Compound  Symmetry  Case  Theory  Remark  Result  lab value
ordered Fr2KI0.5Cl2.5  P-3m1, #164  -  DFT-HSE06  -  calculated Eg^dir 4.404 eV; hole effective mass (harmonic mean over directions) 1.802 m_0  -
zinc-blende GaN  -  -0.8% axial strain in the [110] direction  HSE06@PBE  -  calculated Eg^dir 3.010 eV  unstrained GaN (zincblende, F-43m): band gap 3.3 eV (direct)
Al1 B5 N6  P3m1, #156  (10-10) biaxial strain, ε = -3.6%  DFT-PBEsol  -  calculated Eg^dir 4.298 eV  -
Pb4Cd2Se5Te  P-3m1  -  DFT (LDA)  doubtful: the gap is so narrow that the bands may be crossed or inverted  calculated Eg^dir 0.226 eV  -
C5N4  R3c  +4.5% shear strain between [1-100] and [11-20]  HSE06+D3  -  calculated Eg^dir 7.606 eV; E(ε) − E(0) 0.753 meV per atom; tangential stress 0.317 GPa  -
O4 Sb1 Ta1  Cmc21, #36  -  DFT-PBEsol  -  calculated Eg^dir 3.004 eV  O4 Sb1 Ta1 (Pna21): band gap 3.7 eV (powder, diffuse reflectance)
H2 Pb1 Sr3  Cmcm, #63  lattice parameters set to Ca3PbH2 values  MN15-L  -  calculated Eg^dir 0.242 eV  -
Bi2 S1 Se2  C2/m, #12  -  evGW@r2SCAN  -  calculated Eg^dir 1.016 eV  -
B1 S1  Fmm2, #42  lattice parameters set to BSe values  vdW-DF-C09  -  calculated Eg^dir 2.501 eV  -
Ca3 Ge1 Hf1 O7  I4mm, #107  lattice parameters set to Sr3HfGeO7 values  vdW-DF-cx  -  calculated Eg^dir 2.722 eV  -
Ge1 Si5  P2/c, #13  (001) biaxial strain, ε = +3%  DFT-HSE06  -  calculated Eg^dir 0.636 eV; hole effective mass (harmonic mean over directions) 0.192 m_0; E(ε) − E(0) 19.43 meV per atom; average in-plane stress (σxx + σyy)/2 (tensile > 0) 4.880 GPa  -
Be2 Hg2 Mg1 Se5  I-4m2, #119  -  DFT-HSE06  -  calculated Eg^dir 1.705 eV  -
Al1 H6 K1 Ru1  P312, #149  -  DFT-HSE06  -  calculated Eg^dir 3.436 eV  -
Pb7 S5 Se2  C2/m, #12  ε_biax = +3% in the (001) plane, all other strains zero  HSE03+SOC  -  calculated Eg^dir 0.390 eV  -
Ga3 O14 Si2 Ta1 Zn3  P321, #150  -  DFT-HSE06  -  calculated Eg^dir 4.665 eV  -
Br3 Fe1  R-3, #148  external pressure of 0.5 GPa  DFT-HSE06  -  calculated Eg^dir 2.447 eV; max. atomic spin moment ms 4.088 μ_B  Br3 Fe1 (R-3) at ambient pressure: ordered moment 4.9 μB (single crystal, for Fe, 4.8 K, single-crystal neutron diffraction)
Al2 As1 In1 P2  P3m1, #156  -  B3PW91  -  calculated Eg^dir 2.050 eV  -
C12H12N2Te2  P-1, #2  external pressure of 4 GPa  r2SCAN0  -  calculated Eg^dir 2.695 eV  -
C8H4N2S2  P21/c, #14  external pressure of 6 GPa  HSE06+D3  -  calculated Eg^dir 3.528 eV; hole effective mass (harmonic mean over directions) 1.597 m_0  -
Bi2 Te3  Fdd2, #43  (100) biaxial strain, ε = -1%  DFT-HSE06  -  calculated Eg^dir 0.695 eV  unstrained Bi2 Te3 (R-3m): smallest direct gap 0.18 eV
GeClBr  C2/m  at 2 GPa  DFT-HSE06  -  calculated Eg^dir 3.106 eV  -
Bi4 Se7 Si1  P-3m1, #164  -  LDA (VWN)  -  calculated Eg^dir 0.300 eV  -
As2 Cs1 Mg4 P1  P4/mmm, #123  -  DFT-PBEsol  -  calculated Eg^dir 1.193 eV  -
As3 Sb1 Te6  P21/m, #11  ε_biax = +3.6% in the (001) plane, all other strains zero  DFT-HSE06  -  calculated Eg^dir 0.810 eV; E(ε) − E(0) 13.51 meV per atom; average in-plane stress (σxx + σyy)/2 (tensile > 0) 1.730 GPa  -